According to DD-RSH-CAM with spin-orbit coupling, hexagonal Zn₃BeAl₈O₁₆ (space group #186) has a calculated band gap of 8.32 eV.
According to r2SCAN+rVV10, trigonal CdGeTe₂ (space group #156) has a calculated band gap of 1.23 eV.
According to r2SCAN+rVV10, tetragonal CdP₂ (space group #98) has a calculated band gap of 0.98 eV. As measured, CdP2 (phase not stated) has a band gap of 2.02 eV.
According to rev-vdW-DF2, monoclinic TiS₃ (space group #11) has a calculated band gap of 0.26 eV. In the lab, TiS3 (P21/m) shows an optical gap of 1.07 eV (at an unstated temperature, from the photocurrent's spectrum, on interconnected ribbons).
According to HSE06 hybrid DFT, orthorhombic Be₅Ge₂N₆ (space group #21) has a calculated band gap of 4.52 eV.
According to HSE06 hybrid DFT, monoclinic InGa₂N₃ (space group #9) has a calculated band gap of 1.96 eV.
According to G0W0 with spin-orbit coupling, cubic CsTiBO₄ (space group #216) has a calculated band gap of 6.62 eV.
At the HSE06 hybrid DFT level, Ba3LaSb3 (space group R3c) shows a calculated band gap of 1.07 eV.
At the GW (G0W0@r2SCAN) level, spinel Mg₂GeO₄ shows a calculated band gap of 6.57 eV. In the lab, Mg2GeO4 (spinel, Fd-3m) shows an optical gap of 5.1 eV (film, spectroscopic ellipsometry).
According to r2SCAN meta-GGA, monoclinic Cs₂GaAlSe₄ (space group #5) has a calculated band gap of 3.08 eV.
At the DD-RSH-CAM level, K2(NO3)(N3) (space group Pmc21) shows a calculated band gap of 5.93 eV.
At the HSE06 hybrid DFT level, orthorhombic RbCuHfTe₃ (space group #63) shows a calculated band gap of 0.32 eV.
According to r2SCAN+rVV10, monoclinic AlPO₄ (space group #4) has a calculated band gap of 6.23 eV. Experiment gives AlPO4 (phase not stated) an optical gap of 8.1 eV.
At the HSE06 hybrid DFT level, monoclinic Rb₆PdGe₄Cl₂₄ (space group #12) shows a calculated band gap of 2.93 eV.
According to HSE06 hybrid DFT, HfTi3O8 (space group P-1) has a calculated band gap of 4.06 eV.
According to r2SCANh, rhombohedral InTaO₃ (space group #160) has a calculated band gap of 1.29 eV.
At the r2SCAN meta-GGA level, CeMnO3 (space group Pnma) shows a calculated band gap of 0.00 eV.
At the r2SCAN meta-GGA level, cubic Sr₂HgGe (space group #225) (remark: without spin-orbit coupling) shows a calculated band gap of 0.15 eV.
At the HSEsol level, tetragonal MgZn₂As₂ (space group #137) (nonmagnetic calculation) shows a calculated band gap of 0.92 eV.
According to DD-r2SCANH with spin-orbit coupling, La2ThO4Te (space group P4/mmm) has a calculated band gap of 3.12 eV.
At the r2SCAN meta-GGA level, GeSi7O16 (space group P3121) shows a calculated band gap of 6.07 eV.
At the HSE06 hybrid DFT level, tetragonal LaMnBiO (space group #129) shows a calculated band gap of 1.00 eV.
At the HSE06 hybrid DFT level, monoclinic Na₂InAlSn₄ (space group #5) shows a calculated band gap of 0.60 eV.
At the r2SCAN meta-GGA level, orthorhombic PdPt₂S₃ (space group #47) shows a calculated band gap of 0.33 eV.
According to HSE06 hybrid DFT, SnNb2O6 (space group C2/c) has a calculated band gap of 2.49 eV. In experiments on it, the optical gap is 2.3 eV (powder, diffuse reflectance).
According to HSE06 hybrid DFT, trirutile Ta₂VO₆ has a calculated band gap of 1.62 eV.
At the HSE06 hybrid DFT level, monoclinic CaPtAuRhO₆ (space group #10) shows a calculated band gap of 0.81 eV.
At the r2SCAN meta-GGA level, beta-NaFeO2-type MgSnN₂ shows a calculated band gap of 1.58 eV. Experimentally, MgSnN2 (alloy, Fm-3m) has a band gap of 2.3 eV.
According to r2SCAN meta-GGA, tetragonal LiAl₂AsS₂ (space group #119) has a calculated band gap of 2.40 eV.
At the HSE06 hybrid DFT level, tetragonal MgTiN₂ (space group #122) shows a calculated band gap of 3.32 eV.
At the HSE06 hybrid DFT level, trigonal Y₂TeO₆ (space group #150) shows a calculated band gap of 5.20 eV.
At the r2SCAN meta-GGA level, tetragonal Al₁₂W₅N₁₃ (space group #119) shows a calculated band gap of 0.00 eV.